formula; space group; case; expt.; method; remark; ΔHf [eV/atom]
HfZrSe6; No. 6; two-dimensional structure, 1-layer-thick film; -; PET-OMAD-S (machine-learned potential); doubtful: it includes the strain energy of another functional's geometry; -1.06
SnMoS4; No. 8; -; -; PBE+D3(BJ); -; -0.45
Na2PdI2Br4; No. 139; -; -; r2SCAN; -; -0.93
Fe4Co; No. 166; -; -; PBEsol; doubtful; 0.08
SnHf2O6; No. 21; -; -; PBEsol; -; -2.56
Ti2Co3GeSi3; No. 38; -; -; PBE; -; -0.45
Pb3S2Se; No. 164; -; -; PBE; -; -0.63
InGaO3; No. 161; -; -; PBE; doubtful: it includes the strain energy of another functional's geometry; -1.64
Ge2SSe; No. 11; -; -; LDA; doubtful: it includes the strain energy of another functional's geometry; -0.32
Sc3Ta3AlGaN2; No. 38; -; -; RPBE; doubtful: it includes the strain energy of another functional's geometry; -0.77
ScSb3SeTe5; No. 8; two-dimensional structure, 1-layer-thick film; -; PBE+D3(BJ); -; -0.29
FeTaSe4; No. 8; -; -; optB88-vdW; doubtful: it includes the strain energy of another functional's geometry; -0.48
Mg2CdZn3O6; No. 146; -; -; SevenNet-0 (machine-learned potential); -; -1.79
Ag2NiSn; Pmn21; -; -; PBEsol; -; 0.01
rutile RuO2; -; -; formation enthalpy = -1.054 eV/atom (298 K, Kubaschewski thermochemical tables); PBE; doubtful: it includes the strain energy of another functional's geometry; -1.04
RuNiAl2; No. 123; -; -; PBEsol; -; -0.69
HfBr4; P2/c; -; HfBr4 (Pa-3): formation enthalpy = -767.3 kJ/mol (298.15 K); SCAN; doubtful: it includes the strain energy of another functional's geometry; -1.72
Sr4AlGaTa2O12; No. 83; -; -; PBEsol; -; -3.01
TiMoCu2; No. 31; -; -; LDA; doubtful: it includes the strain energy of another functional's geometry; 0.17
CuAl; No. 123; -; CuAl (C2/m): formation enthalpy = -9.8 kcal/mol (298 K); RPBE+D3; doubtful: it includes the strain energy of another functional's geometry; -0.16
HfTiSi4; No. 22; -; -; PBEsol; -; -0.61
KSn2Cl5; No. 140; -; -; r2SCAN; -; -1.45
HgZnSSe; P3m1; -; -; PET-MAD-S 1.6 (machine-learned potential); -; -0.53
Hf3ZrO8; No. 121; -; -; r2SCAN; doubtful: it includes the strain energy of another functional's geometry; -3.85